r²SCAN predicts that elemental antimony (Fm3̄m, No. 225) has a V/N of 27.1 Å^3/atom. Experiment gives it a volume of 24.49 Å³/atom (diffraction). MACE-MPA-0 (machine-learned potential) gives Pd3AgCu2Sn2 (Pm) a V/N of 16.3 Å^3/atom. vdW-DF-C09 gives TaVN2 (P3m1) a V/N of 11.6 Å^3/atom. SCAN gives hexagonal nickel(II) selenide (P6₃/mmc, No. 194) a V/N of 15.0 Å^3/atom. Experimentally, it has a volume of 15.55 Å³/atom (diffraction). revPBE gives InAlSbAs (R3m) a V/N of 30.2 Å^3/atom. vdW-DF-cx gives In4GaAsSb4 (R3m) a V/N of 33.1 Å^3/atom. GGA-PBE predicts that Ag₂AlInTe₄ (I4̄, No. 82) (-0.8% (001) biaxial strain) has a V/N of 32.8 Å^3/atom. GGA-PBEsol gives TaVO4 (Cmmm) a V/N of 10.9 Å^3/atom. PW91 gives sodium iodide (Fm3̄m, No. 225) a V/N of 34.7 Å^3/atom. In the lab, it shows a volume of 33.90 Å³/atom (diffraction). AM05 gives rock-salt SnP (Fm-3m) a V/N of 21.4 Å^3/atom. WC predicts that wurtzite aluminium nitride (P6₃mc, No. 186) (uniaxial [112̄0] strain of +1.2%) has a V/N of 10.6 Å^3/atom. Experiment gives unstrained AlN (P63mc) a volume of 10.43 Å³/atom (diffraction). GGA-PBEsol gives Mn₃PtO (P4̄m2, No. 115) (uniaxial [110] strain of +0.8%) a V/N of 11.9 Å^3/atom. GGA-PBE predicts that disilicon dinitride oxide (Cmc2₁, No. 36) (uniaxial [010] strain of +1%) has a V/N of 12.3 Å^3/atom. Experimentally, unstrained Si2N2O (Cmc21) has a volume of 11.82 Å³/atom (diffraction). GGA-PBE predicts that Ag₃In₃Sb₂ (Pmm2, No. 25) has a V/N of 26.5 Å^3/atom. GGA-PBEsol predicts that MoSi2C3 (P3m1) has a V/N of 11.1 Å^3/atom. rev-vdW-DF2 predicts that Ga₄TeSe₃ (P3m1, No. 156) has a V/N of 26.3 Å^3/atom.